We ran GGA-PBE on MgAg2 (Cmcm, #63) and found that its computed bandgap energy is 0.00 eV.
We ran GGA-PBE on a (010)-oriented surface of ordered Ga0.2Al0.8P0.8As0.2 (Cm, #8) (slab thickness = 7.9 Å) and found that its computed bandgap energy is 1.33 eV.
When the (100) surface of Ni4As3Bi (Imm2) (7.3 Å film) is calculated with r²SCAN, the computed bandgap energy is 0.00 eV.
Measurements on SiO2 (P42/mnm) find an optical gap of 8.75 eV (single crystal, 290 K, optical absorption threshold). When rutile-type silicon(IV) oxide is calculated with HSE06@PBE, the computed bandgap energy is 7.69 eV.
When ordered GaSe0.5S0.5 (P3m1, #156) is calculated with PBE+D3, the computed bandgap energy is 1.37 eV.
When a (110)-oriented surface of HP3-silicon(IV) sulfide (slab thickness = 10.0 Å) is calculated with HSE06@PBE, the computed bandgap energy is 3.58 eV.
Experiment gives bulk KCl (NaCl structure, Fm-3m) a band gap of 8.5 eV (approximate value). We ran PBE0@PBE on a (001)-oriented surface of rocksalt muriate of potash (slab thickness = 15.6 Å) and found that its computed bandgap energy is 7.05 eV.
Measurements on bulk CuAlTe2 (I-42d) find a band gap of 2.06 eV. We ran GGA-PBEsol on a (110)-oriented surface of copper aluminium ditelluride (CuAlTe2) (I-42d, #122) (slab thickness = 4.2 Å) and found that its computed bandgap energy is 1.75 eV.
We ran GGA-PBEsol on ordered Al0.5Ga0.5P0.25As0.75 (Amm2, #38) and found that its computed bandgap energy is 1.11 eV.
When Mg0.5Zn0.5O (alloy) is measured, the band gap is 4.5 eV (film). When the (11-20) surface of MgZnO2 (R3m) (8.2 Å film) is calculated with r²SCAN, the computed bandgap energy is 2.37 eV.
We ran GFN1-xTB (tight binding) on TiW2ReS8 (Pmm2, #25) (remark: doubtful: it relaxed to a cell whose proportions differ from the given one's by over 8%) and found that its computed bandgap energy is 0.00 eV.
When a two-dimensional crystal of ordered Sn0.5Ge0.5Se0.5Te0.5 (P21/m, #11) (N = 2 layers) is calculated with HSE06@PBE, the computed bandgap energy is 1.06 eV.
In experiments on bulk PbS (Fm-3m), the band gap is 0.4 eV (298 K). When a (001)-oriented surface of galena (lead monosulfide) (slab thickness = 14.8 Å) is calculated with HSE, the computed bandgap energy is 1.24 eV.
When the (100) surface of Ga3N2As (I-4m2) (3.5 Å film) is calculated with PBE+D3, the computed bandgap energy is 0.00 eV.
In experiments on PtSe2 (1T, P-3m1), the band gap is 1.95 eV (monolayer, film, scanning tunnelling spectroscopy). When a sheet of 1T-PtSe2 (P-3m1) (1 layer) is calculated with rev-vdW-DF2, the computed bandgap energy is 1.33 eV.
We ran PBEsol+D3(BJ) on a (110)-oriented surface of LiAg2Cd (Fm-3m, #225) (slab thickness = 6.9 Å) and found that its computed bandgap energy is 0.00 eV.